HSE06@PBE run on Si2N2O (Cmc21), -2% biaxial strain in the (001) plane finished: calculated minimum direct band gap = 6.837 eV
DFT (PBEsol) run on ordered Cd0.5Zn0.5S (P3m1), P3m1-type order, 38% pairs of dissimilar atoms finished: mean atomic volume = 21.9 Å^3/atom
DFT (PBEsol) run on Cl3Li2N3NaSc3 (Cm), biaxial ε∥ = +1.2%, (010) plane finished: lattice parameter a = 5.826 Å, lattice parameter b = 9.924 Å, unit-cell parameter c = 6.502 Å, calculated density = 2.963 g/cm^3, mean nearest-neighbor separation = 2.286 Å, minimum first-shell distance around Li = 2.218 Å
DFT (PBEsol) run on zb-manganese arsenide finished: average DOS within approximately ±0.2 eV of the Fermi level = 0.810 states/eV per atom, average vF = 4.928 10⁵ m/s, spin polarization near the Fermi level = -4.58 %, maximum spin magnetic moment on a single atom = 3.215 μB, total-energy difference E − E_Pnma = 648.5 meV per atom; vs expt.: MnAs (P63/mmc): ordered moment = 3.3 μB (for Mn, at 4 K, by neutron diffraction)
LAK run on Ba3In2O3S3 (Imm2) finished: electron effective mass = 0.43 m_e
PET-OMat-S (machine-learned potential) run on Ni3Sb2Sn2 (Cm) finished: formation energy = -0.21 eV/atom
PBE+D3(BJ) run on AgAuBr2 (P3m1), at p = 2 GPa finished: lattice parameter a = 4.109 Å, unit-cell parameter c = 13.45 Å, calculated density = 7.847 g/cm^3, mean nearest-neighbor separation = 2.721 Å, minimum first-shell distance around Au = 2.761 Å, first-shell Au bond distance (max.) = 2.887 Å
DFT (PBEsol) run on h-ScN (P63/mmc) finished: calculated minimum direct band gap = 1.056 eV; vs expt.: ScN (rock-salt, Fm-3m): smallest direct gap = 2.1 eV
DFT (PBE) run on AlN2Y (P4/mmm) finished: mean atomic volume = 12.2 Å^3/atom
DFT (PBE) run on OSeZr (F-43m), constrained to the ZrOS lattice finished: calculated minimum direct band gap = 1.518 eV
DFT (PBEsol) run on AgH4Na3O4 (Cm), uniaxial [010] strain of -2.25%, laterally clamped finished: mean nearest-neighbor separation = 1.425 Å, minimum first-shell distance around Ag = 2.385 Å, first-shell Ag bond distance (max.) = 2.588 Å
GFN1-xTB (tight binding) run on B7N8Sc (Amm2) finished: mean atomic volume = 8.7 Å^3/atom
DFT (PBE) run on B2 NbRu (Pm-3m) finished: average DOS within approximately ±0.2 eV of the Fermi level = 1.626 states/eV per atom, average vF = 3.270 10⁵ m/s
r2SCAN meta-GGA run on Mo2N7W5 (P-6m2) finished: lattice parameter a = 2.861 Å, unit-cell parameter c = 20.21 Å, calculated density = 14.01 g/cm^3, mean nearest-neighbor separation = 2.171 Å, minimum first-shell distance around N = 2.142 Å, first-shell N bond distance (max.) = 2.250 Å
DFT (PBEsol) run on Si2TiW (Pmm2), biaxial ε∥ = +2%, (001) plane finished: average DOS within approximately ±0.2 eV of the Fermi level = 0.399 states/eV per atom, average vF = 6.108 10⁵ m/s, average in-plane stress (tensile positive) = 6.399 GPa
DFT (PBE) run on Li2CdSiO4 (C2221) finished: first-shell Cd bond distance (max.) = 2.234 Å
DFT (PBEsol) run on cubic indium(III) phosphide (F-43m), biaxial ε∥ = +2.4%, (001) plane finished: directionally averaged hole effective mass (harmonic mean) = 0.072 m_e, E(ε) − E(0) = 7.690 meV per atom, average in-plane stress (tensile positive) = 1.978 GPa; vs expt.: unstrained InP (F-43m): hole mass = 0.6 m_e (298 K, density-of-states)
PBEsol+D3(BJ) run on GeC (P63/mmc), started as P63/mmc finished: formation energy = 0.95 eV/atom
Stillinger-Weber (force field) run on ordered Hg0.5Zn0.5S0.5Se0.5 (R3m), at p = 2 GPa finished: mean atomic volume = 23.1 Å^3/atom
PBE0@PBE run on Ta3NbO10 (Pm), +2% biaxial strain in the (001) plane finished: calculated VBM–CBM gap = 4.79 eV
DFT (PBEsol) run on B2CoMnPt2 (Cm) finished: average Pt-site bond length (15 nearest neighbors) = 2.645 Å
rev-vdW-DF2 run on ordered MoSe0.5Te1.5 (P3m1), uniaxial [0001] strain of -3%, laterally clamped finished: E(ε) − E(0) = 4.293 meV per atom, uniaxial stress σ (positive in tension) = -1.954 GPa
r2SCAN meta-GGA run on MgZnSe2 (R3m), at 6 GPa finished: mean atomic volume = 22.4 Å^3/atom
rev-vdW-DF2 run on BiCoO2S (Pmm2), at 3 GPa finished: lattice parameter a = 3.510 Å, lattice parameter b = 4.210 Å, unit-cell parameter c = 4.833 Å, calculated density = 7.718 g/cm^3, mean nearest-neighbor separation = 2.045 Å, minimum first-shell distance around Bi = 2.510 Å
GW (G₀W₀@PBE) run on RbS2Y (R-3m), biaxial ε∥ = -2%, (11-20) plane finished: calculated VBM–CBM gap = 3.74 eV; vs expt.: RbS2Y (R-3m): optical gap = 4.04 eV (at room temperature, from photoluminescence excitation spectra, on an Eu-doped single crystal)
PET-OMat-S (machine-learned potential) run on ordered Hf0.5Zr0.5Ni3 (P-6m2) finished: K0 = 178 GPa
PET-MAD-S 1.6+D3(BJ) (machine-learned potential) run on ordered AlP0.25As0.75 (Pmm2), biaxial ε∥ = +0.75%, (001) plane finished: mean atomic volume = 22.1 Å^3/atom
PET-MAD-S 1.6 (machine-learned potential) run on SiTi (Fm-3m), biaxial ε∥ = -1.5%, (001) plane finished: E(ε) − E(0) = 7.435 meV per atom, average in-plane stress (tensile positive) = -5.171 GPa
DFT (PBEsol) run on BaGe2O6Pb (P4/mmm) finished: formation energy = -1.86 eV/atom
optB86b-vdW run on GeO6Pb2Zr (Amm2) (remark: doubtful: it includes the strain energy of another functional's geometry) finished: formation energy = -2.15 eV/atom
DFT (PBEsol) run on NbO4Sb (P21/c), initial symmetry P21/c finished: mean atomic volume = 13.6 Å^3/atom; vs expt.: NbO4Sb (Pna21): volume = 13.47 Å³/atom (diffraction)
DFT (PBE) run on ordered WSe1.5Te0.5, 2D sheet, uniaxial strain εyy = +0.75%, y in-plane and ⊥ shortest lattice vector finished: calculated VBM–CBM gap = 1.37 eV